DFT results

Calculations on TaSi in No. 62 with r2SCAN meta-GGA yield a mass density of 11.46 g/cc, a decomposition energy (negative if stable) of 151 meV/atom, an atomization energy per atom of 6.70 eV/atom and a N(E_F) of 0.47 per eV per atom.
Calculations on AgGa₃Sb₂Te₂ in No. 115 (temperature: 900, bands: hse06, doping: 19) with Boltzmann transport at a constant relaxation time (r²SCAN's bands fitted to HSE06's, with spin-orbit coupling) yield a thermopower at n = 10¹⁹ cm⁻³ and T = 900 K within the constant scattering time approximation of -252 μV/K, a conductivity mass of electrons (n = 10¹⁹ cm⁻³, T = 900 K) of 0.15 m₀, a complexity factor at 900 K under 10¹⁹ cm⁻³ electron doping of 1.9, a power factor S²σ at optimal electron doping at 900 K for a relaxation time of 10 fs of 37.8 μW/(cm K²), a maximum n-type power factor along the best axis at 900 K (τ = 10 fs) of 51.2 μW/(cm K²) and a ratio of the maximum n-type power factor along the best axis to the worst-axis power factor at the same carrier concentration and 900 K of 3.8.
With r²SCAN+rVV10, we obtain for La₂AsTe in No. 123 a total magnetic moment per atom of 0.0 μB/atom.
With r²SCAN's bands fitted to HSE06's (with spin-orbit coupling), we obtain for BiInGe2Te6 in R3 (temperature: 900, bands: hse06, carriers: electrons, doping: 19) a SOC-included HSE06 gap of the input bands of 1.03 eV.
Calculations on NaCaMgAlS4 in Pc with r2SCAN meta-GGA yield a calculated minimum direct energy gap of 4.07 eV.
Calculations on Ag2PdO3 in R32 with r2SCAN meta-GGA yield a mass density of 7.66 g/cc, a decomposition energy (negative if stable) of 31 meV/atom and an atomization energy per atom of 3.36 eV/atom.
With r2SCAN meta-GGA, we obtain for Hg₂TeF₅ in No. 8 (wavelength: 633, thickness: 10) a reflectance contrast between polarisations at 633 nm of 77 points.
Calculations on Ac₃Os in No. 12 with r²SCAN with the coupling to phonons yield a r2SCAN Sommerfeld coefficient of 14.70 mJ/(mol K²).
Calculations on Co₄Rh₂O₉ in No. 165 with r2SCAN meta-GGA yield a mass density of 7.10 g/cc, a decomposition energy (negative if stable) of 45 meV/atom and an atomization energy per atom of 4.85 eV/atom.
With r2SCAN meta-GGA, we obtain for SrNb2Si4O14 in Pc a total magnetic moment per atom of 0.0 μB/atom.
Calculations on spinel MgGa2O4 in Fd-3m (carriers: electrons) with a model fitted to full electron-phonon transport (PBEsol, on bands fitted to HSE06's) yield an n-type PF_max (averaged over directions, model fitted to full electron-phonon matrix elements) of 6.1 μW/(cm K²).
With r2SCAN meta-GGA, we obtain for YSc2Ti3B12 in P6/mmm a total magnetic moment per atom of 0.0 μB/atom.
With r²SCANh, we obtain for barium gallate (BaGa₂O₄) in No. 162 a calculated minimum direct energy gap of 4.49 eV, a mass density of 5.24 g/cc and a decomposition energy (negative if stable) of 20 meV/atom.
With r²SCAN+rVV10, we obtain for scandium monotelluride (ScTe) in No. 225 a formation energy from the elements of -1.3 eV/atom.
With r2SCAN meta-GGA, we obtain for Ta₃O₅F₄ in No. 12 a formation energy from the elements of -3.2 eV/atom.
With DFT (PBEsol), we obtain for B1 magnesia (temperature: 300) a κ_L in the highest-conductivity direction (BTE, PBEsol, 300 K) of 53.64 W/m·K, a PBEsol-BTE mean phonon thermal conductivity at 300 K neglecting phonon-isotope scattering of 60.82 W/m·K, a 4ph share of the total scattering rate of heat-carrying phonons in a PBEsol phonon BTE calculation at 300 K of 11.5 %, a phonon mean free path at 50% cumulative lattice thermal conductivity at 300 K (BTE, PBEsol) of 38.0 nm, a κ_L along a at 300 K (PBEsol, phonon BTE) of 53.64 W/m·K and a BTE-calculated LTC parallel to the b axis at 300 K using the PBEsol functional of 53.64 W/m·K. As measured, it has a thermal conductivity of 60 W/(m K) (295 K).
With r²SCANh, we obtain for CaSn₃S₄ in No. 146 a calculated E_g of 1.6 eV.
Calculations on BaCd₂Sb₂ in No. 194 with r2SCAN meta-GGA yield a formation energy from the elements of -0.7 eV/atom.
Calculations on BiNiO4 in I41md with Boltzmann equation in r²SCAN+U yield a proportion of κ_lat due to intermode phonon tunnelling at 300 K (Boltzmann transport, r²SCAN+U) of 4.00 % and a mean phonon Γ/ω at 300 K (r2SCAN+U BTE) of 1.60 %.
Calculations on Zr10Al9C16 in P63/mmc with DFT (PBEsol) yield a V/N of 12 Å3/atom.
With r2SCAN meta-GGA, we obtain for the (110) ZrNb₂C₃ surface in No. 139 a surface energy γ of 1.5 J/m2.
With r²SCAN+rVV10, we obtain for As₂Te₂Se in No. 14 (temperature: 300) a c-axis phonon thermal conductivity κ_ph at T = 300 K (Boltzmann transport equation, r²SCAN meta-GGA) of 1.09 W/m·K.
With Boltzmann equation in PET-MAD, on a structure that the potential relaxed and DFT didn't, we obtain for Ca₂Mg₂AlON₃ in No. 156 (temperature: 300, grain: 20) an orientationally averaged κ_ph at T = 300 K from the BTE with MLIP force constants of 9.28 W/m·K, a κ_ph at 300 K along the most thermally conductive direction, from the BTE using a machine learning potential (MLP) of 9.69 W/m·K, a MLIP-BTE phonon thermal conductivity at 300 K, minimised over all directions of 8.45 W/m·K, a ratio of κ_L along the most conductive direction to that along the least conductive at 300 K (Boltzmann transport, ML interatomic potential) of 1.15, an average isotopically pure lattice thermal conductivity at 300 K (BTE, machine-learning potential) of 9.44 W/m·K and a MLIP-predicted mean relative line width of the phonon modes at 300 K from the Peierls-Boltzmann equation of 1.92 %.
With r2SCAN meta-GGA, we obtain for CdHfF₆ in No. 225 a V/N of 19 Å3/atom.
With r²SCAN+rVV10, we obtain for HfRu2Ir2Ga2Al in R3m a calculated E_g of 0.0 eV.
With AMSET without the carriers' screening of phonons (r²SCAN's bands fitted to HSE06's, with spin-orbit coupling), we obtain for Cu3TaTe2Se2 in Cmm2 (temperature: 900, bands: hse06, carriers: electrons, doping: 19) an n-type Seebeck coefficient S (10¹⁹ cm⁻³, 900 K, AMSET) of -545 μV/K, a (S²σ)_max (n-type, T = 900 K, AMSET) of 22.9 μW/(cm K²), a maximum n-type power factor along the best axis at 900 K (AMSET) of 23.3 μW/(cm K²), a best-to-worst-axis S²σ ratio at 900 K from AMSET, at the electron concentration that maximizes the best-axis S²σ of 1.0 and a peak dimensionless figure of merit for electron carriers at 900 K with an assumed phonon thermal conductivity κ_ph of 1.45.
Calculations on the (001) TiNbTe₄ surface in No. 10 with r²SCAN+D4 yield a surface energy γ of 0.2 J/m2.
With r²SCAN+U, we obtain for KGaV₂O₇ in No. 4 a shear modulus of elasticity of 13 GPa and a Young modulus of 32 GPa.
With r2SCAN meta-GGA, we obtain for L12 Fe₃Ga a total magnetic moment per atom of 1.8 μB/atom.
Calculations on the (001) La₂SnTe surface in No. 123 with r2SCAN meta-GGA yield a surface energy γ of 0.6 J/m2.
With r2SCAN meta-GGA, we obtain for Cd₃Ga₂As₂Se₂S in No. 8 a total magnetic moment per atom of 0.0 μB/atom.
With HSE06 with spin-orbit coupling, we obtain for Pb₂BiAuS₄ in No. 8 a HSE06-calculated overall uniaxial share of spin polarisation at the conduction band edge of 58 %, a ΔE_valley (VBM, HSE06) of 0.000 meV and a difference between the minimum direct gap and the fundamental gap (HSE06+SOC) of 0.14 eV.